Computed values

Calculations on Sc2InGaO6 (R3) with DFT-PBEsol yield a mean atomic volume of 11 A^3/atom.
With MACE-MPA-0+D3(BJ) (machine-learned potential), we obtain for AgInBr2I2 (P2/m) a Voigt–Reuss–Hill shear modulus of 8.27 GPa, a Young's modulus (Voigt–Reuss–Hill average) of 21.52 GPa and a νH of 0.301.
Calculations on HfZrS3Se (P3m1) ((0001) plane strained biaxially by +3.6%, remaining dimensions unchanged) with MACE-MPA-0+D3(BJ) (machine-learned potential) yield an elastic strain energy of 26.75 meV atom⁻¹ and an average in-plane stress (σxx + σyy)/2 (tensile > 0) of 4.811 GPa.
With DFT-PBEsol, we obtain for In3Ga2AlN6 (P3m1) (+4.5% shear strain between [11-20] and [1-100]) (remark: doubtful: the differences between the cells may be largely numerical noise or rounding) an effective mass of electrons of 0.08 m0.
Calculations on Ta2ZrSi6 (C222) with TPSS (remark: doubtful: it includes the strain energy of another functional's geometry) yield an E_form of -0.6 eV per atom.
Calculations on CaS3 (calcium trisulfide) (Pmm2) (external pressure of 2 GPa) with DFT-PBEsol (remark: doubtful) yield a DOS near EF (about ±0.2 eV) of 0.153 states/eV per atom.
With HSE06@PBE, we obtain for rock-salt thallium bromide (Fm-3m) a computed bandgap energy of 2.5 eV. Experimentally, TlBr (CsCl type, Pm-3m) has a band gap of 2.7 eV (approximate).
Calculations on La2TaNbO8 (P2) with DFT-PBEsol yield an E_form of -3.3 eV per atom.
With DFT-PBEsol, we obtain for GdB6 (Pm-3m) a computed bandgap energy of 0.0 eV.
With DFT-PBE, we obtain for rock-salt RbI (Fm-3m) (at 1.5 GPa) a mean atomic volume of 47 A^3/atom. Experiment gives RbI (Fm-3m) at ambient pressure a volume of 49.47 Å³/atom (diffraction).
Calculations on L12-ordered Fe3Pt with WC yield a DOS near EF (about ±0.2 eV) of 1.198 states/eV per atom, a mean carrier speed at the Fermi energy of 3.119 10⁵ m/s, a spin polarization P close to the Fermi level of -28.90 % and a maximum atom-resolved spin moment of 2.576 μB. In experiments on it, the ordered moment is 2.7 μB (ordered fcc, for Fe).
With DFT-PBE, we obtain for Si5C3 (P-43m) a lowest optical phonon frequency at Γ (imaginary shown as negative) of 246.1 cm^-1.
Calculations on hexagonal titanium diboride (strained +2.25% in shear between [0001] and [1-100]) with SevenNet-0 (machine-learned potential) (remark: without LO-TO splitting) yield a highest Γ-point phonon frequency of 791 cm^-1.
Calculations on MgLu2S4 (Fd-3m) (initial space group Fd-3m) with DFT-PBEsol yield a mean atomic volume of 23 A^3/atom. Experiment gives it a volume of 23.44 Å³/atom (diffraction).
With r²SCAN+D3(BJ), we obtain for YCl (yttrium monochloride) (P-3m1) (remark: doubtful: the cell is unstable against strain in DFT) a c11 of 10.49 GPa, a c12 of 79.64 GPa, a c13 of 10.84 GPa, a c33 of 37.34 GPa and a c44 of -4.95 GPa.
Calculations on a sheet of WMo3S8 (+4.5% uniaxial strain along a shortest lattice vector) with GLLB-SC yield a hole effective mass (harmonic mean over directions) of 1.752 m0.